First-principles data

Within r2SCAN+D3(BJ), a two-dimensional structure of Sb4S3Se3 in Pmn2_1 (1 layer thick) is found to have a reciprocal of the direction-averaged inverse hole effective mass of 0.393 m_0.
Within PBE, a neutral Ga-on-In antisite (site 1 of 2) in In2Ga3N5 in R3m (30-atom cell) is found to have a calculated largest E_g near the Fermi energy of 0.354 eV and a calculated energy gap between occupied and unoccupied states of 0.354 eV. Experimentally, In2Ga3N5 (alloy, P63mc) has a band gap of 2.05 eV (film, optical transmission).
Within PBEsol, a two-dimensional structure of Y2C2IBr is found to have an electron work function of 4.49 eV.
Within PBE, the (100) surface of Mg4ZnS5 in C2/m (5.3 Å film) is found to have an average nearest-neighbour interatomic distance of 2.299 Å, a geometric slab thickness excluding atomic radii of 4.165 Å and a minimum nearest-neighbour distance of 2.164 Å.
A neutral Si-on-Sn antisite in Sn2GeSi3N8 in Imm2 (28-atom cell) was studied in PBE, where its calculated largest E_g near the Fermi energy equals 1.494 eV and its calculated energy gap between occupied and unoccupied states equals 1.494 eV.
Within r2SCAN+rVV10, a neutral Ge antisite on the Si site (next to 2 Ge and 8 Mo) in V2Mo8Ge3Si3 in C2 (32-atom simulation cell) is found to have a D(E) averaged from about 0.4 eV below to about 0.4 eV above E_F of 0.575 states/eV per atom.
a (100)-oriented CoNiAl2 surface in P2_1 (9.1-Å-thick slab) was studied in PBEsol, where its D(E) averaged from about 0.2 eV below to about 0.2 eV above E_F equals 0.604 states/eV per atom.
a (110)-oriented LuReNiAl surface in F-43m (4.4-Å-thick slab) was studied in MACE-MPA-0 (machine-learned potential), where its surface energy γ equals 1.04 J/m^2.
a (11-20)-oriented GaAlNP surface in P3m1 (5.2-Å-thick slab) was studied in SevenNet-l3i5 (machine-learned potential), where its surface energy γ equals 0.53 J/m^2.
Within LDA, Sn2PbSi3Ge6 in Cm is found to have a ΔE_f of 0.10 eV/atom.
Within rev-vdW-DF2, GeBiSbTe4 in R3m is found to have a lattice parameter along the a axis of 4.314 Å and a unit cell dimension c of 41.56 Å.
a (11-20)-oriented layered hexagonal aluminum nitride surface in P6_3/mmc (5.0-Å-thick slab) was studied in LDA, where its calculated smallest direct gap equals 2.057 eV. As measured, AlN (F-43m) has a smallest direct gap of 5.93 eV (film, spectroscopic ellipsometry).
Within PBEsol, Si incorporated on the Pb sublattice in Au2PbP2 in Cmcm (1 out of 6) is found to have a substitution energy E_sub of 1.09 eV.
TaNb3 in Fm-3m was studied in r²SCAN, where its V/N equals 18.0 Å^3/atom.
Within PBEsol+U, MgZnF4 in P-42_1m is found to have a m_e* of 0.50 m_0.
Within PW91, vanadium incorporated on the Mo sublattice in MoCr2Si6 in C222 (1 out of 4) (remark: doubtful: it includes the strain energy of another functional's geometry) is found to have a substitution energy E_sub of -0.20 eV.
The (110) surface plane of GaP (gallium phosphide) (3.8-Å-thick slab) was studied in r²SCAN, where its ionization potential equals 5.85 eV. In experiments on the (110) surface of GaP (F-43m), the ionisation energy is 5.98 eV (single crystal, (110) face, 1x1 surface).
a (010)-oriented Ba3Cd2As4 surface in C2/m (4.7-Å-thick slab) was studied in RPBE, where its EA equals 1.65 eV.
Within WC, a (11-20)-oriented MnCo surface in P-6m2 (7.3-Å-thick slab) (remark: doubtful) is found to have a D(E) averaged from about 0.2 eV below to about 0.2 eV above E_F of 1.990 states/eV per atom.
Within r2SCAN+SOC, a (001)-oriented PtSn4 surface in Ccce (12.8-Å-thick slab) (remark: doubtful: it includes the strain energy of another functional's geometry) is found to have a surface energy γ of 0.64 J/m^2.
A neutral Zn vacancy in C15 MgZn2 in Fd-3m (24-atom cell, Mg-rich) was studied in PW91 (remark: doubtful: it includes the strain energy of another functional's geometry), where its defect formation enthalpy ΔH_f equals 0.21 eV.
a (100)-oriented BaSrZr2O6 surface in I-42m (5.9-Å-thick slab) was studied in PBE, where its ionization potential equals 4.97 eV.
Ga4Al12SiN15 in R3m was studied in PBE+D3(BJ), where its largest on-site spin moment equals 0.362 μ_B.
Within PBE+D3(BJ), Bi3SbSe3Te3 in Pm is found to have a mean interlayer spacing ⟨d⟩ of 9.773 Å.
A neutral Hg vacancy in CdHg3Te4 in P-43m (32-atom cell, from the pure elements) was studied in PET-OMat-S+D3(BJ) (machine-learned potential), where its defect formation enthalpy ΔH_f equals 1.22 eV.
Within PBEsol, the (10-10) surface of hexagonal InGaO3 in P63/mmc (11.5 Å film) is found to have an average nearest-neighbour interatomic distance of 1.969 Å, a geometric slab thickness excluding atomic radii of 10.76 Å and a minimum nearest-neighbour distance of 1.826 Å.
The (010) surface of NbWMoC3 in Amm2 (8.9 Å film) was studied in PBEsol (remark: doubtful: it includes the strain energy of another functional's geometry), where its surface energy γ equals 3.40 J/m^2.
Within PBEsol, a (11-20)-oriented In2AlAs2Sb surface in P3m1 (8.7-Å-thick slab) is found to have an ionization potential of 4.94 eV.
a (0001)-oriented α-gallium oxide surface in R-3c (4.5-Å-thick slab) was studied in PBEsol+D3, where its EA equals 3.74 eV. Experimentally, Ga2O3 (C2/m) has an electron affinity of 4 eV (approximate).
A two-dimensional structure of HfNCl (hafnium nitride chloride) in Pmmn (number of layers: 2) was studied in optB88-vdW, where its ionization potential equals 6.68 eV.
Within PBE, a neutral Zn antisite on the Sc site in ScZnInO4 in Imma (28-site supercell, all Δμ = 0 relative to the elemental phases) is found to have a defect formation enthalpy ΔH_f of 6.86 eV.
P incorporated on the Se sublattice (next to 3 W) in NbWSe4 in P-6m2 (6.25% P-doped) was studied in GFN1-xTB (tight binding), where its D(E) averaged from about 0.4 eV below to about 0.4 eV above E_F equals 0.658 states/eV per atom.